Calculated properties

formula; symmetry; case; theory; result; expt.
tetragonal KN3; -; uniaxial strain ∥ [100]: -1%; GGA-PBEsol; static k value 6; unstrained KN3 (I4/mcm): static permittivity = 6.9
Cl6 In1 K1 Rb2; R-3, #148; -; GGA-PBEsol; volume per atom 31 Å^3/atom; -
Cs3KAu4; Pm-3m; -; PET-MAD-S 1.6 (machine-learned potential); volume per atom 44 Å^3/atom; -
Hf2Nb2Zn; I4/mmm; -; GGA-PBEsol; resistivity ρ at 300 K 33 μΩ-cm; -
Fe7NiN2; I4/mmm; -; HSE06 hybrid DFT; theoretical band gap Eg 0.0 eV; -
GaAl2N3; Immm; -; HSE06 hybrid DFT; theoretical band gap Eg 4.1 eV; GaAl2N3 (alloy, P63mc): band gap = 4.87 eV (film, optical transmittance and reflectance)
Ba3 Ga2 O6; I4/mmm, #139; -; MS1; theoretical band gap Eg 1.3 eV; -
ScBi5Ga2O2; I4/mmm; -; HSE06 hybrid DFT; formation energy per atom -0.3 eV/atom; -
Au1 Li1 O2 Te2 Y2; P-4m2, #115; uniaxial strain ∥ [100]: +2.4%; GGA-PBEsol; volume per atom 19 Å^3/atom; -
CaAg5; F-43m; -; HSE06 hybrid DFT; volume per atom 21 Å^3/atom; -
Ge1 Mo1 O2; R-3m, #166; -; r2SCAN meta-GGA; volume per atom 12 Å^3/atom; -
Ca1 La2 O6 Ti1; R3, #146; -; revPBE0+SOC; theoretical min. direct gap 6.062 eV; -
ZrGeO4; Cmmm; -; GGA-PBEsol; electron effective mass 0.37 m_e; -
half-Heusler ScAuSn; F-43m; at 1.5 GPa; GW (G0W0 from PBE); theoretical band gap Eg 0.2 eV; -
Ac1 Li2 Na1 P2; P-3m1, #164; -; HISS+SOC; theoretical min. direct gap 2.047 eV; -
HfZrS4; P-3m1; +2.25% biaxial strain in the (0001) plane; B3PW91; theoretical band gap Eg 2.2 eV; -